First-principles data

With r2SCAN, we obtain for monoclinic KH₄F₅ (C2/c, monoclinic) a calculated largest energy gap near the Fermi level of 8.478 eV and a calculated HOMO-LUMO gap of 8.478 eV. With LDA, we obtain for Cl substituting for S (next to 1 Sb) in Rb2Ba3Cu2Sb2S10 (P-1) (1 in 20) (remark: doubtful: it includes the strain energy of another functional's geometry) a substitutional energy of -0.98 eV. Calculations on a Rh substitutional on Cu in tetragonal BaCu₂O₂ (I4₁/amd, tetragonal) (1 in every 12 substituted) with SevenNet-l3i5 (machine-learned potential) yield a substitutional energy of 1.16 eV. Calculations on a cubic NbMo(110) slab (Pm3̄m, cubic) (film thickness 9.0 Å) with r2SCAN yield a specific surface energy of 2.70 J/m2. Calculations on Mn3FeB2C2 (Pm) with LDA yield a density of states within about 0.4 eV of the Fermi energy of 0.916 states/eV per atom, a spin polarization ratio near the Fermi energy of -5.31 % and a largest on-site spin moment of 1.880 Bohr magnetons. With PBEsol+U+SOC, we obtain for hexagonal TmPtP (P6̄m2, hexagonal) a density of states within about 0.2 eV of the Fermi energy of 0.965 states/eV per atom, a largest on-site spin moment of 1.668 Bohr magnetons and a highest atom-resolved orbital moment m_L in absolute value of 2.972 Bohr magnetons. With HSE06, we obtain for tetragonal Co₃Pt₄Ni (I4/mmm, tetragonal) (remark: doubtful: it includes the strain energy of another functional's geometry) a formation enthalpy of -0.43 eV atom⁻¹. With vdW-DF-C09, we obtain for a tetragonal CoSn₂(101) slab (I4/mcm, tetragonal) (film thickness 6.1 Å) (remark: doubtful: it includes the strain energy of another functional's geometry) a specific surface energy of 1.15 J/m2. Calculations on tetragonal Mn₂Rh₂CoIrSi₂ (P4̄m2, tetragonal) with PBEsol yield a density of states within about 0.4 eV of the Fermi energy of 0.522 states/eV per atom, a spin polarization ratio near the Fermi energy of -0.72 %, a largest on-site spin moment of 3.459 Bohr magnetons and an alloy formation enthalpy from the F4̄3m parent compounds MnRhCoSi and MnRhIrSi of 1.333 meV per atom. With r2SCAN+SOC, we obtain for a neutral Ge-on-Te antisite in La5Ge2Te (Fmmm) (32-atom cell, from the pure elements) (remark: doubtful: it includes the strain energy of another functional's geometry) an energy of formation of 1.45 eV. With PBEsol, we obtain for triclinic Rh₉BiP₅ (P1, triclinic) (pair in the middle configuration) a density of states within about 0.4 eV of the Fermi energy of 0.376 states/eV per atom and an E(pair) − E(isolated defects) of 0.648 eV. Calculations on a rhombohedral NaZr₂AsTe₂(112̄0) slab (R3̄m, rhombohedral) (film thickness 5.9 Å) with HSE06 yield a calculated VBM–CBM gap of 0.00 eV. Calculations on BaZrWN4 (P21/m) with HSE12s yield a calculated VBM–CBM gap of 2.89 eV. With r2SCAN, we obtain for a Cu substitutional on Al in Ta₄AlC₃ MAX phase (x_Cu = 25%) a lattice constant a of 3.125 Å, a c of 24.01 Å, a doped-site bond distance d_avg, averaged over the 12 nearest neighbours of 2.936 Å and a relative change in mean atomic volume of -0.704 %. With PET-OMat-S (machine-learned potential), we obtain for monoclinic Ti₅CrN₆ (C2/m, monoclinic) (remark: not the ground state) a Hill shear modulus of 155.3 GPa, a VRH Young's modulus of 389.1 GPa, a Voigt-Reuss-Hill Poisson ratio ν_VRH of 0.253, a polycrystalline longitudinal sound velocity of 9.237 km/s, a v_t (polycrystal) of 5.313 km/s and a Debye temperature from elastic constants of 831.1 K. With HSEsol, we obtain for an orthorhombic La₂InGe(010) slab (Amm2, orthorhombic) (film thickness 9.2 Å) an E_vac − E_F of 3.09 eV. With r2SCAN+D3(BJ)-ATM+SOC, we obtain for an orthorhombic Y₂IrSi(010) slab (Amm2, orthorhombic) (film thickness 6.2 Å) (remark: doubtful: it includes the strain energy of another functional's geometry) a specific surface energy of 1.60 J/m2. With r2SCAN, we obtain for a Ta substitutional on Re in a sheet of ZrReS₄ (1 in every 6 substituted) a lattice constant a of 6.844 Å, a lattice constant b of 11.96 Å, a vertical distance between the top and bottom atoms of 3.294 Å, a doped-site bond distance d_avg, averaged over the 7 nearest neighbours of 2.573 Å and a relative change in area per atom of 0.999 %. Calculations on the (111) surface of Sc6Sn2N (Fm-3m) (20.5 Å film) with HSE06 yield a density of states within about 0.2 eV of the Fermi energy of 0.856 states/eV per atom. Calculations on rhombohedral LiRuO₃ (R3c, rhombohedral) with PBEsol+DMFT yield a largest persistent d-electron local moment in the paramagnet of 0.805 Bohr magnetons, a largest instantaneous d-electron local moment of 1.854 Bohr magnetons and a mass enhancement factor of 1.816. With HSE12, we obtain for a scheelite YNbO₄(001) slab (film thickness 13.6 Å) a calculated smallest direct gap of 6.023 eV. As measured, YNbO4 (C2/c) has an optical gap of 4.4 eV (at an unstated temperature, from Tauc plots of transmittance, on a single crystal). Calculations on a Br substitutional on O (site 3 of 4) in monoclinic CaAl₂O₄ (P2₁/m, monoclinic) (1 in every 16 substituted) with OFR2 yield a calculated largest energy gap near the Fermi level of 4.021 eV and a calculated HOMO-LUMO gap of 0.624 eV. With HSE06, we obtain for an O substitutional on S in cubic CoPS (P2₁3, cubic) (1 in every 8 substituted) a calculated largest energy gap near the Fermi level of 1.907 eV and a calculated HOMO-LUMO gap of 1.907 eV. Measurements on undoped CoPS (pyrite-type derivative, tetragonal) find a band gap of 0.4 eV (298 K). With r2SCAN, we obtain for a tetragonal Ca₂Pd₃(100) slab (P4/mbm, tetragonal) (film thickness 10.5 Å) a mean nearest-neighbor separation of 2.758 Å, a slab thickness d between the centres of the outermost atoms of 9.278 Å and a closest atom–atom distance of 2.636 Å.